DFT results

Neutral platinum on the rhodium site (Pt_{Rh}) in Ru2RhPt in P4mm (relative to the pure elements, supercell of 32 atoms) was studied in r2SCAN, where its E_f equals -0.14 eV. Within PBEsol, RhCoPt2 in R-3m is found to have a unit-cell edge length a of 2.700 Å, a unit-cell parameter c of 26.02 Å, a D_calc of 16.75 g cm⁻³, an average nearest-neighbor distance of 2.620 Å and a minimum atomic pair distance r_min of 2.594 Å. A neutral iridium vacancy defect (Vac_{Ir}) (4-fold site) in La2MnIr3Si4 in P-4m2 (relative to the pure elements, supercell of 30 atoms) was studied in PBEsol, where its E_f equals 2.96 eV. Within HSE06, a strontium-for-barium substitution (Sr_{Ba}) in BaTeS3 in Pnma (1 out of 8) is found to have a substitution energy of 0.52 eV. Within HSE06, a neutral nitrogen vacancy defect (Vac_{N}) (site 2 of 4) in InGa5N4As2 in Cm (relative to the pure elements, supercell of 36 atoms) (remark: doubtful: it includes the strain energy of another functional's geometry) is found to have an E_f of 2.25 eV. Within PET-OMat-S+D3(BJ) (machine-learned potential), an ultrathin sheet of Bi2Sb4SeTe8 in Cm (2-layer slab) is found to have a cleavage energy E_cl of 0.39 J/m². A neutral Li interstitial in Ba2UNiO6 in Fm-3m (40-atom cell) was studied in BLYP+U (remark: doubtful), where its calculated maximum bandgap in the neighbourhood of the Fermi energy equals 1.812 eV. cubic Mg2Ge was studied in PET-OMat-S (machine-learned potential), where its ΔH_f equals -0.27 eV atom⁻¹. In experiments on it, the formation enthalpy is -115 kJ/mol (CaF2 type (C1), 298 K). Within GAM, Ge4Zn2O4Br3Cl in P1 (remark: doubtful: it includes the strain energy of another functional's geometry) is found to have an energy of mixing ΔE_mix (reference states: Ge2ZnO2Cl2 and Ge2ZnO2Br2, both in space group C2/m) of 0.983 meV per atom. CsRbAg6Te4 in C2/m was studied in HISS, where its calculated band-gap energy equals 2.85 eV. Within PBEsol, a MgScS2(10-10) slab in R-3m (10.4 Å thick layer) is found to have a surface formation energy of 1.14 J/m². Within HSE06, a NbWMo2(100) slab in Immm (9.5 Å thick layer) (remark: doubtful: it includes the strain energy of another functional's geometry) is found to have a surface formation energy of 3.82 J/m². Within MACE-MPA-0 (machine-learned potential), Sr4SnSiO8 in F222 is found to have an incompressibility of 79 GPa. Within r2SCAN, MnFe7 in Cmmm (remark: doubtful) is found to have a ΔH_f of 0.06 eV atom⁻¹. Ti2Rh in I4/mmm was studied in vdW-DF-cx, where its electronic density of states near the Fermi level (within about 0.4 eV) equals 0.656 states/eV per atom. Within r2SCAN+D4, a Cd3O2Cl2(010) slab in P2_1/c (10.1 Å thick layer) (remark: doubtful: it includes the strain energy of another functional's geometry) is found to have a surface formation energy of 0.75 J/m². A (100)-oriented film of La2Ru2Ga2C (approximately 13 Å thick, indexed in the ordered unit cell, with In on the outermost Ga sites) was studied in HSE12s+SOC, where its calculated band-gap energy equals 0.00 eV. Within HLE17, an AgZn2BO4(100) slab in I-42m (4.7 Å thick layer) is found to have an electron affinity (EA) of 5.62 eV. a KHoS2(11-20) slab in R-3m (8.0 Å thick layer) was studied in HSE06 (remark: not the ground state), where its magnetic moment equals 1.00 μ_B/atom. Within r2SCAN, a HfFe4Ge6(001) slab in I-42m (4.3 Å thick layer) is found to have an average nearest-neighbor distance of 2.491 Å, a distance between the top and bottom atomic planes of the slab of 3.281 Å and a minimum atomic pair distance r_min of 2.358 Å. Within LC-ωPBE, CdHg3Ge2Te8 in C2 is found to have a calculated band-gap energy of 5.59 eV. Within HSE06, a ScNbC2(11-20) slab in P6_3/mmc (4.8 Å thick layer) (remark: doubtful: it includes the strain energy of another functional's geometry) is found to have a surface formation energy of 2.90 J/m². Within MEAM (force field), the (100) surface of MnCo in Pmma (7.8 Å film) is found to have a surface formation energy of 1.63 J/m². Within HSE06, a Si2C(110) slab in I4_1/amd (5.7 Å thick layer) (remark: doubtful: it includes the strain energy of another functional's geometry) is found to have a surface formation energy of 2.35 J/m². The (110) surface of MgLa2O4 in Cmce (7.5 Å film) was studied in LAK, where its calculated direct gap E_g,dir equals 3.526 eV. NbW in P4/nmm was studied in MS2, where its electronic density of states near the Fermi level (within about 0.4 eV) equals 0.686 states/eV per atom. Within LDA, an Y2Rh2Zn(010) slab in Immm (5.8 Å thick layer) is found to have a workfunction of 3.38 eV. Within PBEsol+D3(BJ)-ATM, an oxygen-for-nitrogen substitution (O_{N}) in MoN in Pm-3m (1 out of 12) is found to have an electronic density of states near the Fermi level (within about 0.4 eV) of 0.374 states/eV per atom. Within r2SCAN, a neutral Mg vacancy in Ca4Mg3H14 in P31m (63-atom cell, from the pure elements) is found to have an E_f of 2.81 eV. a SrAuP(100) slab in I-4m2 (8.6 Å thick layer) was studied in HSE06 (remark: doubtful: it includes the strain energy of another functional's geometry), where its surface formation energy equals 0.92 J/m². H2PbAlO2F3 in P-1 was studied in HSE06, where its unit-cell edge length a equals 5.045 Å, its length of lattice vector b equals 6.404 Å and its unit-cell parameter c equals 6.852 Å. As measured, H2PbAlO2F3 (P-1) has a = 6.27, b = 6.821, c = 5.057 Å (X-ray diffraction, on the paper's own axes). Within r2SCAN, CaGe2O5 in P-1 is found to have a calculated maximum bandgap in the neighbourhood of the Fermi energy of 3.469 eV and a calculated HOMO-LUMO gap of 3.469 eV.